DFT results

Mn3OF4 (space group C2/c, #15) by r2SCAN+U → calculated direct band gap 2.46 eV
LiMgAlF6 (space group P312, #149) by DFT-HSE06 → calculated direct band gap 10.29 eV
Li2PtO3 (space group C2/m) by DFT-HSE06 → calculated direct band gap 3.83 eV [lab value: band gap 2.3 eV (UV-visible reflectance)]
half-Heusler HfPtPb by DFT-HSE06 → calculated direct band gap 1.54 eV
Tl2CdGeTe4 (space group I-42m) by DFT-HSE06 → calculated direct band gap 1.01 eV, density ρ 6.96 g/cm³
K2GeBr6 (space group Fm-3m, #225) by HSE06+D3 → calculated direct band gap 1.57 eV, density ρ 3.95 g/cm³, energy above the lowest-energy combination of other phases 40 meV atom⁻¹
Ag2PdBr6 (space group Pnnm, #58) by HSEsol → calculated direct band gap 1.21 eV, density ρ 5.45 g/cm³, energy above the lowest-energy combination of other phases -6 meV atom⁻¹
NaAuF4 (space group I4/mcm) by DFT-HSE06 → calculated direct band gap 4.45 eV, density ρ 5.70 g/cm³ [lab value: density 5.88 g/cm³ (KBrF4 type, powder, X-ray density)]
KLa2NbO6 (space group C2/m) by DFT-r2SCAN → calculated direct band gap 4.22 eV
Cu2Be7Te8 (space group Pm, #6) by DFT-HSE06 → calculated direct band gap 2.02 eV
TlC4Cl (space group P1, #1) by DFT-HSE06 → calculated direct band gap 0.34 eV
Sr2ScPaO6 (space group P21/c) by DFT-r2SCAN → calculated direct band gap 3.87 eV
RbCaSb (space group P63/mmc, #194) by DFT-HSE06 → calculated direct band gap 1.41 eV
KAsS2 (space group P212121, #19) by DFT-HSE06 → calculated direct band gap 2.69 eV
NiFe5O8 (space group C2/m) by r2SCAN+U → calculated direct band gap 0.50 eV
TlBi2O4Br (space group P4/nbm) by DFT-HSE06 → calculated direct band gap 2.69 eV